We ran LC-ωPBE-D3(BJ)/SMD//B3LYP-D4 with no outer waters on the aqueous conversion of [Hf(C3H2O4)(OH)2(H2O)3] (distorted pentagonal bipyramidal, singlet, ligand bound by 2 carboxyl O) to [Hf(C3H2O4)(OH)2(H2O)2] (octahedral, singlet, ligand bound by 2 carboxyl O) (balanced by liquid water; ligand, in any protonation state: malonate) (remark: not checked against measurements) and found that its standard Gibbs energy difference (products − reactants) at 25 °C is -16.7 kJ/mol.

We ran r2SCAN on Zr2NiP2 (P63/mmc) and found that its unit cell dimension a is 3.755 Å and its cell parameter along the c axis is 13.143 Å. Experimentally, it has a = 3.772, c = 12.886 Å (hexagonal Zr2NiP2 type, 300 K, powder XRD).

When a slab model of the orthorhombic Pca21 ZrO2 (110) surface (free-standing, 8 cation layers) (polar axis ∥ c, double-sided H2O adsorption at 3 per 37 Å² per face) is calculated with one-shot HSE06 on r2SCAN+rVV10 orbitals and geometries (remark: this method missed its lab check; sensitive to the arrangement of H; the k-mesh can miss a band edge), the mean bulk-based ionization potential (IP) of the top and bottom surfaces is 6.62 eV.

We ran ωB97M-V//r2SCAN+rVV10 on the reaction C4H10O3P* + H2 → BuPO3H2 + H* at a full inhibitor layer of butylphosphonic acid (bound by BuPO3H2 + OH* → PC4H10O3* + H2O; 5.4 per nm²) on amorphous Al2O3 surface with an OH density of 7.2 nm⁻² (in-plane cell area 1.11 nm²) (remark: r2SCAN+rVV10 missed its lab check on layers' densities and losses; one patch of a glass that a learned potential made; the reference surface relaxed to a lower form; the slab has a lower form) and found that its energy of the adsorbed products relative to the separated reactants is 1.64 eV.

We ran r2SCAN+rVV10 on calcium- and titanium-codoped wurtzite Al0.67Sc0.33N, with 4.17% and 4.17% of cation sites occupied, respectively (unstressed, disorder represented by a single Al28Sc16Ti2Ca2N48 quasirandom cell) (remark: this method missed its lab check) and found that its in-plane optical dielectric constant (perpendicular to c) is 5.19 and its optical dielectric constant along the c-axis is 5.46.

We ran r2SCAN+rVV10//rev-vdW-DF2 on the dissociation of adsorbed CH3CH(CH3)NH2 into adsorbed CH3CH(CH3)NH and H on the Al/Ni-terminated NiAl(110) surface (remark: the same calculation in rev-vdW-DF2 missed its lab check) and found that its reaction barrier measured from the adsorbed reactant is 1.12 eV and its apparent activation energy relative to the gas-phase reactant is -0.13 eV.

We ran r2SCAN ΔSCF on r2SCAN+rVV10 geometries on a surface Ta atom (bonded to 5 N, and to O of the adsorbate; 0.6 Å below the adsorbate-free surface's top heavy atom; one of 2 alike) beside reacted HCOOH (split into CHO2 (on Ta) and H (on N)) on bare cubic TaN(100), distorted (coverage 0.65 per nm²) (remark: its lab check passed, but had no case like this; the thin slab distorts; the surface is metastable, as it has a lower form; the slab is probably too thin, so it may be 0.4 eV off; other products may be lower) and found that its Ta 4f7/2 BE shift from the substrate signal is 0.06 eV, its initial-state contribution to the Ta 4f7/2 core-level shift relative to the substrate peak is -0.08 eV and its final-state component of the Ta 4f7/2 CLS (referenced to the substrate line) is 0.14 eV.

When the reaction 1/2 [RhCl3]2(g) + 3/4 Si2H6(g) → Rh(s) + 3/2 SiCl2(g) + 9/4 H2(g) is calculated with optB88-vdW//rev-vdW-DF2 (remark: this method missed its lab check, putting depositions too far uphill), the electronic energy change of the reaction, ΔE is -1.97 eV, the thermodynamic driving force as ΔG of reaction at 200 °C, each gas at 1 bar is -3.57 eV, the thermodynamic driving force as ΔG of reaction at 300 °C, each gas at 1 bar is -3.87 eV and the thermodynamic driving force as ΔG of reaction at 400 °C, each gas at 1 bar is -4.16 eV.